Calculated properties

Within PET-OMAD-S (machine-learned potential), MgZnSSe (space group R3m) is found to have an isotropic shear modulus μ (Hill approximation) of 20.28 GPa, a polycrystalline Young's modulus (Hill) of 54.52 GPa, a second-order elastic constant C11 of 93.08 GPa, a second-order elastic constant C12 of 44.28 GPa, a second-order elastic constant C13 of 38.27 GPa and a second-order elastic constant C33 of 96.60 GPa.

Within PET-OMat-S (machine-learned potential), Mn2NZn2 (space group Cmmm, #65) (remark: doubtful: it relaxed to a cell whose proportions differ from the given one's by over 8%) is found to have an isotropic shear modulus μ (Hill approximation) of 38.23 GPa, a polycrystalline Young's modulus (Hill) of 100.6 GPa, a frequency of the highest optical mode at Γ in the computed cell of 602.4 cm-1, a ν (Hill average) of 0.316, a polycrystalline P-wave velocity of 4.661 km s⁻¹ and a polycrystalline transverse sound velocity of 2.417 km s⁻¹.

BaTaTe3 (space group P63/mmc, #194) was studied in PET-OMAD-S (machine-learned potential), where its isotropic shear modulus μ (Hill approximation) equals 14.09 GPa, its polycrystalline Young's modulus (Hill) equals 38.15 GPa, its second-order elastic constant C11 equals 66.11 GPa, its second-order elastic constant C12 equals 35.96 GPa, its second-order elastic constant C13 equals 22.98 GPa and its second-order elastic constant C33 equals 95.63 GPa.

ordered W0.25Mo0.75N (space group P-6m2, #187) was studied in PET-OMAD-S (machine-learned potential), where its isotropic shear modulus μ (Hill approximation) equals 196.8 GPa, its polycrystalline Young's modulus (Hill) equals 497.0 GPa, its second-order elastic constant C11 equals 560.0 GPa, its second-order elastic constant C12 equals 217.6 GPa, its second-order elastic constant C13 equals 230.2 GPa and its second-order elastic constant C33 equals 678.6 GPa.

Al2SbBi (space group Pm) (Pm order with 44% unlike pairs) was studied in PET-OMat-S (machine-learned potential), where its isotropic shear modulus μ (Hill approximation) equals 25.35 GPa and its polycrystalline Young's modulus (Hill) equals 63.76 GPa.

rutile O2Sn (space group P42/mnm, #136) was studied in LDA, where its isotropic shear modulus μ (Hill approximation) equals 91.93 GPa, its polycrystalline Young's modulus (Hill) equals 241.1 GPa, its second-order elastic constant C11 equals 251.4 GPa, its second-order elastic constant C12 equals 184.5 GPa and its second-order elastic constant C13 equals 160.8 GPa. Measurements on it find a shear modulus of 98 GPa (polycrystal, ultrasonic), a Young's modulus of 263 GPa (298 K), a C11 of 261.7 GPa (single crystal), a C12 of 177.2 GPa (cassiterite (rutile structure), 298 K) and a C13 of 155.5 GPa (single crystal).

Within SevenNet-l3i5 (machine-learned potential), AlCu2InSe4 (space group P-3m1, #164) is found to have an isotropic shear modulus μ (Hill approximation) of 13.04 GPa, a polycrystalline Young's modulus (Hill) of 36.07 GPa, a second-order elastic constant C11 of 59.13 GPa, a second-order elastic constant C12 of 31.17 GPa, a second-order elastic constant C13 of 39.79 GPa and a second-order elastic constant C33 of 183.8 GPa.

Within PBEsol, ordered Mg0.75Zn0.25O (space group Cmmm, #65) is found to have an isotropic shear modulus μ (Hill approximation) of 105.5 GPa, a polycrystalline Young's modulus (Hill) of 260.7 GPa and a ΔE relative to R-3m of -2.94 meV per atom.

Within PET-OMat-S (machine-learned potential), GaAlN2 (space group P3m1) is found to have an isotropic shear modulus μ (Hill approximation) of 117.5 GPa, a polycrystalline Young's modulus (Hill) of 289.4 GPa, a ΔE relative to Pmn21 of 3.16 meV per atom, a ν (Hill average) of 0.232, a Vickers hardness H_V from an empirical formula of 17.74 GPa and a polycrystalline P-wave velocity of 8.523 km s⁻¹.

Within PBE, O3PbSn (space group Pm-3m, #221) (on the lattice of PbTiO3) is found to have an isotropic shear modulus μ (Hill approximation) of 122.9 GPa, a polycrystalline Young's modulus (Hill) of 320.5 GPa, a second-order elastic constant C11 of 489.3 GPa, a second-order elastic constant C12 of 163.0 GPa and a second-order elastic constant C44 of 101.6 GPa.

AlO6Y3 (space group Cm, #8) was studied in MACE-MPA-0 (machine-learned potential), where its isotropic shear modulus μ (Hill approximation) equals 41.33 GPa, its polycrystalline Young's modulus (Hill) equals 105.0 GPa, its ν (Hill average) equals 0.271, its polycrystalline P-wave velocity equals 5.501 km s⁻¹, its polycrystalline transverse sound velocity equals 3.086 km s⁻¹ and its θ_D from the mean sound velocity equals 415.4 K.

Within MACE-MPA-0 (machine-learned potential), AsGa3P2 (space group P3m1, #156) (on the lattice of In3P2As) is found to have an isotropic shear modulus μ (Hill approximation) of 27.36 GPa, a polycrystalline Young's modulus (Hill) of 53.60 GPa, a second-order elastic constant C11 of 55.30 GPa, a second-order elastic constant C12 of -0.41 GPa, a second-order elastic constant C13 of -3.90 GPa and a second-order elastic constant C33 of 60.32 GPa.